DFT results

According to GGA-PBEsol, Ru4GeSi3 in #146 (+1.2% biaxial strain parallel to (11-20)) has a volume of 13 Å³ per atom.
According to WC, GeO2 in P63/mmc has a volume of 22 Å³ per atom. When GeO2 (P42/mnm) is measured, the volume is 9.22 Å³/atom (diffraction).
At the GGA-PBE level, Ba2ScTaO6 in Amm2 shows a calculated VBM–CBM gap of 1.6 eV. Experiment gives Ba2ScTaO6 (Fm-3m) a band gap of 4.66 eV (powder, diffuse reflectance).
According to HSE, GaP in P-6m2 (at 1.5 GPa) has a calculated Eg (direct) of 1.692 eV. Experimentally, GaP (zincblende, F-43m) at ambient pressure has a smallest direct gap of 2.8 eV (Γ15v to Γ1c).
At the r²SCAN level, ZnTe in #216 shows a total (electronic + ionic) dielectric constant of 10. When it is measured, the static permittivity is 10.4 (cubic, 300 K).
According to EAM (force field), Al2CuCo in #187 (remark: doubtful: it relaxed to a cell whose proportions differ from the given one's by over 8%) has a Voigt–Reuss–Hill shear modulus of 25.64 GPa, an E_VRH of 69.33 GPa, a second-order elastic constant C11 of 135.2 GPa, a second-order elastic constant C12 of 77.39 GPa, a second-order elastic constant C13 of 48.59 GPa and a second-order elastic constant C33 of 101.6 GPa.
According to rVV10, MoVBr6 in #162 has a length of lattice vector a of 6.503 Å, a c of 6.111 Å, a crystal density of 4.647 g/cc and a mean nearest-neighbor separation of 2.574 Å.
At the MACE-MPA-0 (machine-learned potential) level, Ga3Cd2CoHo in #115 shows a Voigt–Reuss–Hill shear modulus of 38.26 GPa, an E_VRH of 97.97 GPa, a second-order elastic constant C11 of 120.5 GPa, a second-order elastic constant C12 of 51.55 GPa, a second-order elastic constant C13 of 54.03 GPa and a second-order elastic constant C33 of 109.1 GPa.
According to BLYP, CoTiTe4 in #10 has a DOS near EF (about ±0.2 eV) of 0.506 states/eV per atom.
According to GGA-PBEsol, GeSiO4 in #150 (P = 9 GPa) has a directionally averaged hole effective mass (harmonic mean) of 1.634 m₀.
According to GGA-PBEsol, CuPt-ordered GaInSb2 in #160 ((0001) biaxial strain, ε∥ = +1.5%, ε⊥ = 0) has a calculated VBM–CBM gap of 0.0 eV. When unstrained Ga0.5In0.5Sb (alloy, F-43m) is measured, the band gap is 0.43 eV.
At the GGA-PBE level, HfSiO4 in #216 (-0.75% biaxial strain parallel to (001)) shows a crystal density of 3.219 g/cc, a mean nearest-neighbor separation of 1.682 Å, a shortest Hf–neighbor distance in the first coordination shell of 1.934 Å, a first-shell Hf bond distance (max.) of 1.934 Å and a strain along the (001) plane normal of 1.148 %. In experiments on unstrained HfSiO4 (hafnon, zircon type, I41/amd), the density is 7 g/cm³.
According to optB88-vdW, NbZrPb2O6 in #25 has a formation energy of -2.5 eV/atom.
According to GGA-PBEsol, HfZr3C3N in R3m (+1.6% biaxial strain in the (11-20) plane) has a calculated VBM–CBM gap of 0.0 eV.
At the HSE06@PBE level, Cs2O in #166 (uniaxial strain ∥ [1-100]: +3%) shows a calculated Eg (direct) of 2.296 eV. In experiments on unstrained Cs2O (R-3m), the smallest direct gap is 2.2 eV (powder, 4.2 K, optical absorption).
At the r²SCAN level, 33R-SiC (uniaxial strain ∥ [0001]: -1.6%) shows a directionally averaged hole effective mass (harmonic mean) of 0.502 m₀, an E_strain of 4.777 meV/atom and a tension-positive uniaxial stress of -9.331 GPa. In the lab, unstrained SiC (phase not stated) shows a hole mass of 1 m_e.
At the HSE06@PBE level, SiGe in Cm shows a calculated Eg (direct) of 1.406 eV.
At the r²SCAN level, In2PtLi in #225 shows a DOS near EF (about ±0.2 eV) of 0.230 states/eV per atom and an avg. Fermi velocity vF of 11.89 10⁵ m/s.
At the PET-MAD-S 1.6 (machine-learned potential) level, AlB2-type MoB2 shows a formation energy of -0.3 eV/atom. Measurements on it find a formation enthalpy of -96.2 kJ/mol (hexagonal, 298 K).
At the PBE+U level, MoNiCa4O8 in #65 shows a net magnetization of 0.0 μ_B/atom.
At the GGA-PBE level, Ni5Hf9Ge8 in #71 shows a length of lattice vector a of 3.815 Å, a lattice parameter b of 9.071 Å and a c of 21.05 Å.
At the PET-OMat-S (machine-learned potential) level, PtGe2 in #139 shows a volume of 17 Å³ per atom. As measured, PtGe2 (Pnnm) has a volume of 17.39 Å³/atom (diffraction).
According to rVV10, GeBiGa3Te7 in #156 has a DOS near EF (about ±0.4 eV) of 0.458 states/eV per atom.
At the GFN1-xTB (tight binding) level, Ga4NPAs2 in #82 (+2% biaxial strain parallel to (001)) shows a volume of 21 Å³ per atom.
At the GGA-PBEsol level, AlTi3C2 in #194 (-1.5% biaxial strain parallel to (0001)) shows a volume of 12 Å³ per atom.
At the r²SCAN level, Pb3Hg3S2Se4 in P4mm (on the lattice of Pb3Cd3S2Se4) (remark: doubtful) shows a DOS near EF (about ±0.4 eV) of 0.185 states/eV per atom.
At the rev-vdW-DF2 level, Ga2BN2Sb in #156 shows a DOS near EF (about ±0.2 eV) of 0.148 states/eV per atom.
According to WC, rock-salt InN in Fm-3m has a volume of 13 Å³ per atom. As measured, InN (P63mc) has a volume of 15.39 Å³/atom (diffraction).
According to HSE06@PBE, an atomically thin sheet of Ge2NCl (+2% in-plane biaxial strain) has a calculated VBM–CBM gap of 1.3 eV.
At the r²SCAN level, C15 YNi2 shows a calculated VBM–CBM gap of 0.0 eV.
According to GGA-PBEsol, rutile-type IrO2 (-0.75% biaxial strain parallel to (001)) has a volume of 10 Å³ per atom. Measurements on unstrained IrO2 (P42/mnm) find a volume of 10.68 Å³/atom (diffraction).
At the PBE+U level, Al9Ir3Gd2 in #63 shows a volume of 17 Å³ per atom.